C18H10Cl8CuF4N2S2 (P-1): calculated and measured properties

Volume. Calculations give 13.88 Å³/atom with r²SCAN+rVV10. Experiment gives 14.81 Å³/atom (293 K, diffraction).